| Compound | Symmetry | System | Theory | Remark | Result | lab value |
|---|---|---|---|---|---|---|
| CuAl2-type RhZr2 | - | - | HSE | - | volume 19.9 Å³/atom | - |
| CuGa2S4 | I-4 | - | r²SCAN | - | volume 20.2 Å³/atom | - |
| A15 V3Pt | Pm-3n | - | HSE | - | lowest optical phonon at the zone centre (negative if imaginary) 118.6 cm⁻¹ | - |
| BaAs3 | C2/m | - | r²SCAN+rVV10+SOC | doubtful: it includes the strain energy of another functional's geometry | formation energy -0.79 eV/atom | - |
| SnF4 | I-43m | at 6 GPa | rVV10 | - | volume 12.1 Å³/atom | SnF4 (I4/mmm) at ambient pressure: volume = 13.01 Å³/atom (diffraction) |
| LaSeS | Cm | - | GGA-PBEsol | - | shear modulus (Hill average) 21.38 GPa; Young's modulus (Hill average) 56.12 GPa; highest zone-centre vibration of the computed cell 391.6 cm⁻¹; energy of mixing from LaSe2 and LaS2 in the Immm structure 15.26 meV/atom; Poisson's ratio (Hill average) 0.312; longitudinal speed of sound in a polycrystal 3.901 km/s | - |
| KInC2O6 | R-3 | ε_biax = -0.8% in the (0001) plane | GGA-PBEsol | - | static dielectric constant 7.3 | - |
| Ba2Zn4Bi3P | C222 | - | r²SCAN+SOC | - | density of states within about 0.4 eV of the Fermi level 0.283 states/eV per atom | - |
| Ir2PtNi | I-4m2 | - | PET-OMat-S (machine-learned potential) | - | elastic constant C44 140.3 GPa; Poisson's ratio (Hill average) 0.303; longitudinal speed of sound in a polycrystal 4.775 km/s; transverse speed of sound in a polycrystal 2.539 km/s; elastic Debye temperature 351.2 K | - |
| CuBC4N4 (copper(I) tetracyanoborate) | P-43m | ε_biax = -2.4% in the (001) plane | evGW@r²SCAN | - | computed band gap 6.27 eV | - |
| AgAuCd2Ga2Te6 | P1 | - | r²SCAN+D4 | - | formation energy -0.34 eV/atom | - |
| TlZnInI2Br4 | C2 | - | r²SCAN | - | formation energy -1.00 eV/atom | - |
| MgCdZn3S5 | R3m | - | DSH | - | computed smallest direct gap 3.442 eV | - |
| HfW2Si6 | C222 | - | MS1 | doubtful: the average over energy may be far from the value at the Fermi level itself, and can even change the other way | density of states within about 0.2 eV of the Fermi level 0.232 states/eV per atom | - |
| In4BP2As3 | R3m | - | r²SCAN | - | formation energy -0.12 eV/atom | - |
| Zr5TaIr2 | P-4m2 | - | SevenNet-l3i5 (machine-learned potential) | without LO-TO splitting | highest zone-center phonon 237 cm-1 | - |